Calculated properties

According to DFT (PBEsol), rhombohedral Li2HfMoO6 (No. 146) (-1.5% strain along [0001], no Poisson relaxation) has an average distance from each atom to its closest neighbor of 1.932 angstrom, a minimum first-shell distance around O of 1.843 angstrom and a maximum first-shell O–neighbour separation r_max of 2.168 angstrom. According to PW91, rhombohedral Li2BiSbO6 (No. 146) ((0001) biaxial strain, ε = +1.6%) (remark: doubtful) has a mh* (harmonic average over directions) of 3.474 m₀. At the DFT (PBEsol) level, orthorhombic HfZr2SnO8 (No. 38) shows a formation energy of -3.1 eV atom⁻¹. According to r2SCAN meta-GGA, orthorhombic PbNi2O3 (No. 65) (pressure: 4 GPa) has a maximum first-shell Ni–neighbour separation r_max of 1.883 angstrom and a ΔV/V0 of -3.956 %. According to r2SCAN+D3(BJ), zinc-blende MgSe (No. 216) has an atomic volume of 26 Å3/atom. At the DFT (PBE) level, a nanosheet of WMoS4 (in-plane uniaxial ε = +2%, ⊥ shortest lattice translation) shows a mh* (harmonic average over directions) of 0.467 m₀. At the optB88-vdW level, HfSSe (P3m1) (remark: without LO-TO splitting) shows a highest phonon wavenumber at q = 0 (without LO–TO splitting) of 293 cm-1. According to vdW-DF-C09, AuAg7InPb (Pm) has a formation energy of 0.1 eV atom⁻¹. According to DFT (PBE), monoclinic Ti2N2O (No. 9) ((001) biaxial strain, ε = -3.6%) has a strain energy per atom of 40.57 meV atom⁻¹ and a mean in-plane stress (negative in compression) of -17.34 GPa. According to DFT-LDA, monoclinic HfTi2VO8 (No. 3) (-2% uniaxial deformation along [010]) has a total magnetic moment per atom of 0.1 Bohr magnetons per atom. At the PET-OMat-S (machine-learned potential) level, tetragonal Al3NAs2 (No. 119) shows a bulk modulus of 91 GPa. At the revPBE level, chalcopyrite ZnSnAs2 (No. 122) (pressure: 3 GPa) shows a lowest Γ-point phonon frequency excluding acoustic modes (imaginary reported as negative) of 47.71 cm-1. According to PET-OMat-S (machine-learned potential), cubic Laves phase LaAl2 (Fd-3m) (remark: without LO-TO splitting) has a highest phonon wavenumber at q = 0 (without LO–TO splitting) of 316 cm-1. According to DFT (PBEsol), cubic SrHfO3 (No. 221) has a formation energy of -3.5 eV atom⁻¹. Experiment gives SrHfO3 (Pnma) a formation enthalpy of -1784 kJ/mol (298 K, Kubaschewski's thermochemical tables). At the DFT (PBE) level, monoclinic Ga5AlP4As2 (No. 8) (remark: doubtful: it includes the strain energy of another functional's geometry) shows a formation energy of -0.4 eV atom⁻¹. According to DFT (PBE), MnFeNi6 (P4/mmm) (-1.2% biaxial strain in the (001) plane) has a (001) out-of-plane strain of 1.301 %.